According to PET-MAD-S 1.6 (machine-learned potential), YSeF [P63/mmc] has a formation energy of -3.19 eV/atom. According to vdW-DF3-opt2, Ta₂V₂WCr [P4mm, tetragonal] has a density of states within about 0.2 eV of the Fermi energy of 1.131 states/eV per atom. At the r2SCAN+SOC level, Sn₂Te₅ [C2/m, monoclinic] (remark: doubtful: it includes the strain energy of another functional's geometry) shows a formation energy of -0.09 eV/atom. At the mBEEF level, Ba₂MgSeO₆ [Fm-3m, cubic] (remark: doubtful) shows a directional harmonic mean hole mass ⟨1/m_h*⟩⁻¹ of 1.465 mₑ. At the HSE06 level, BaAgSn₃ [I4mm, tetragonal] shows a lowest optical phonon frequency at Γ (imaginary shown as negative) of 53.69 cm⁻¹. According to CHGNet 0.3.0 (machine-learned potential), LiGaSeS [I2₁2₁2₁, orthorhombic] (-1.5% isotropic strain within the (001) plane) (remark: without LO-TO splitting) has a maximum zone-center phonon frequency (no LO-TO splitting) of 292 cm⁻¹. According to WC, MoAlB₄ [P6/mmm, hexagonal] has a density of states within about 0.2 eV of the Fermi energy of 0.384 states/eV per atom. At the HISS level, Sc₄TiVNi₆ [C2/m, monoclinic] (P = 10 GPa) shows a mean atomic volume of 13.8 Å^3/atom. According to OFR2, Ti₃Bi₂ [R-3m, rhombohedral] has a formation energy of -0.22 eV/atom. At the r2SCAN level, rock salt silver(I) chloride [Fm-3m, cubic] shows a v_L (polycrystal) of 3.323 km s⁻¹, a transverse acoustic velocity v_T in polycrystalline form of 1.195 km s⁻¹ and a Debye temperature (elastic) of 145.9 K. In the lab, AgCl (Fm-3m) shows a longitudinal speed of sound of 3.132 km/s (rock salt, 293 K, Hill average of single-crystal constants, ultrasonic pulse), a transverse speed of sound of 1.194 km/s (rock salt, 293 K, Hill average of single-crystal constants, ultrasonic pulse) and a Debye temperature of 180 K. According to r2SCAN+rVV10, Cs₃AuBr₂ [I4/mmm, tetragonal] has a computed lowest direct band-gap energy E_dir of 2.965 eV. According to PBEsol, TlGaSe2 [Pmn21] has a frequency of the highest optical mode at Γ in the computed cell of 251.7 cm⁻¹. At the MACE-MPA-0 (machine-learned potential) level, Ni₄LiSb [C2/m, monoclinic] (remark: without LO-TO splitting) shows a maximum zone-center phonon frequency (no LO-TO splitting) of 479 cm⁻¹. At the r2SCAN level, MgPd2Cd3 [P6/mmm] shows a formation energy of -0.23 eV/atom. According to PBEsol+DMFT, dinickel boride [I4/mcm, tetragonal] has a largest paramagnetic-state d-shell local moment at long times of 0.069 Bohr magnetons, a largest instantaneous d-shell moment m_inst of 1.040 Bohr magnetons and an effective mass enhancement of 1.363. According to HSE06, Cd₂Sn₂S₃Se [Cm, monoclinic] (fixed Pb₂Sn₂S₃Se cell) has a computed bandgap energy of 1.38 eV. At the r2SCAN level, Be₂PN₃ [Cmc2₁, orthorhombic] shows a mass density of 3.225 g/cm^3, an average nearest-neighbor distance ⟨d_NN⟩ of 1.658 angstrom, a lattice parameter along the a axis of 8.432 angstrom, a b of 4.873 angstrom, a c of 4.561 angstrom and a mean bond length at the Be site for 4-fold coordination of 1.757 angstrom. Experimentally, Be2PN3 (Cmc21) has a = 8.461, b = 4.878, c = 4.569 Å (powder X-ray diffraction, on the paper's own axes). At the AM05+SOC level, WMnMoAl [F-43m, cubic] (fixed WMnFeAl cell) shows a computed bandgap energy of 0.00 eV. At the HSE06 level, Mg2Si [Fm-3m] (+2% uniaxial strain along [111]) shows a lattice parameter along the a axis of 6.358 angstrom, a mass density of 1.983 g/cm^3, an average nearest-neighbor distance ⟨d_NN⟩ of 2.740 angstrom, a minimum distance from Si to its nearest neighbors of 2.740 angstrom, a d_max from Si to its first coordination shell of 2.791 angstrom and a mean ε_trans of -0.331 %. As measured, unstrained Mg2Si (CaF2 type, Fm-3m) has a = 6.4 Å. As measured, unstrained Mg2Si (fluorite, Fm-3m) has a density of 1.94 g/cm³ (293 K). At the r2SCAN level, BaLaAu2Sn2 [P-3m1] (+0.5% uniaxial strain along [0001]) shows a lattice parameter along the a axis of 4.818 angstrom, a c of 8.652 angstrom, a mass density of 8.664 g/cm^3, an average nearest-neighbor distance ⟨d_NN⟩ of 3.022 angstrom, a minimum distance from Ba to its nearest neighbors of 3.682 angstrom and a d_max from Ba to its first coordination shell of 4.326 angstrom. According to r2SCAN+D3(BJ), Tl₄H₄Te₃Se [P1, triclinic] has a frequency of the highest optical mode at Γ in the computed cell of 4328 cm⁻¹. At the r2SCAN level, Sr₂ScAlO₆ [Fm-3m, cubic] shows a bulk modulus of 151 GPa. According to PET-MAD-S 1.6 (machine-learned potential), BeZn₃S₂Se₂ [Pm, monoclinic] has a formation energy of -0.94 eV/atom. At the PET-OMAD-S (machine-learned potential) level, Ti₄Nb₃ [R-3m, rhombohedral] (remark: doubtful: it relaxed to a cell whose proportions differ from the given one's by over 8%) shows a mean atomic volume of 16.8 Å^3/atom. According to r2SCAN+D3(BJ), Te4Bi3AsSe2 [Cm] (remark: without LO-TO splitting) has a maximum zone-center phonon frequency (no LO-TO splitting) of 184 cm⁻¹. At the HSE06+D3(BJ) level, Cu₂SiO₃ [Cmc2₁, orthorhombic] shows a computed bandgap energy of 2.87 eV. At the HSE06 level, LaYBi₂ [C2/m, monoclinic] shows a computed bandgap energy of 0.00 eV. According to r2SCAN+rVV10, Ag2CaPbCl6 [R3] has a mean atomic volume of 26.3 Å^3/atom. At the r2SCAN+rVV10 level, Hf2V3Ni [R-3m] (on the lattice of Ta2V3Ni) shows a density of states within about 0.2 eV of the Fermi energy of 0.840 states/eV per atom. At the r2SCAN level, Heusler HfCu₂Al shows a density of states within about 0.2 eV of the Fermi energy of 0.279 states/eV per atom, an average band velocity magnitude at E_F of 8.234 10⁵ m/s, an unscreened plasma energy averaged over polarisation directions of 5.830 eV and a (ρλ)_avg over directions of 11.82 10⁻¹⁶ Ω m². At the SevenNet-l3i5 (machine-learned potential) level, CsInW₂O₈ [P-3m1, trigonal] (-2% isotropic strain within the (10-10) plane) shows a strain energy per atom of 1.922 meV atom⁻¹ and a direction-averaged in-plane stress σ_ip (positive for tension) of -0.755 GPa. At the LDA (VWN) level, AuF2 [Cmce] (+1% uniaxial strain along [001]) shows a density of states within about 0.2 eV of the Fermi energy of 0.483 states/eV per atom.